Simulation summary

When LiSnBr₃ [P6₃, hexagonal] is calculated with DD-r2SCANH with spin-orbit coupling, the computed band gap is 3.66 eV.

We ran DFT (r2SCAN) on Na₃PtH₃Cl [Pmmm, orthorhombic] and found that its computed band gap is 0.00 eV.

When Ca₂PF [Pmmn, orthorhombic] is calculated with GW (G0W0@r2SCAN), the computed band gap is 2.55 eV.

We ran DD-r2SCANH with spin-orbit coupling on CaNb2O6 [Pbcn] and found that its computed band gap is 6.16 eV.

When RbTaOCl4 [P4] is calculated with hybrid DFT (HSE06), the computed band gap is 4.25 eV.

When CsAg3Te2 [C2/m] is calculated with hybrid DFT (HSE06), the computed band gap is 1.10 eV.

We ran hybrid DFT (HSE06) on CaGeP₂S₆ [P2₁/c, monoclinic] and found that its computed band gap is 3.14 eV.

Measurements on CaO (Fm-3m) find a band gap of 7.0 eV. When CaO [P6₃/mmc, hexagonal] is calculated with hybrid DFT (HSE06), the computed band gap is 5.36 eV.

We ran hybrid DFT (HSE06) on GaCl3 [R-3c] and found that its computed band gap is 2.89 eV.

We ran hybrid DFT (HSE06) on AgCdBr₃ [R3c, rhombohedral] and found that its computed band gap is 2.20 eV.

When Na₃VOS₃ [Cmc2₁, orthorhombic] is calculated with r2SCAN+rVV10, the computed band gap is 2.17 eV.

As measured, K2PdBr4 (P4/mmm) has an optical gap of 1.82 eV (single crystal, 8 K, optical absorption). When K₂PdBr₄ [P4/mmm, tetragonal] is calculated with HSE06+D3, the computed band gap is 2.50 eV.

When AgPbF3 [R3c] is calculated with hybrid DFT (HSE06), the computed band gap is 4.32 eV.

We ran DD-r2SCANH with spin-orbit coupling on KNaNb2O6 [R3] and found that its computed band gap is 4.41 eV.

When RbLaCd₃Se₅ [P3m1, trigonal] is calculated with DD-r2SCANH with spin-orbit coupling, the computed band gap is 2.47 eV.

When La₂PtGeI₂ [P3m1, trigonal] is calculated with hybrid DFT (HSE06), the computed band gap is 0.51 eV.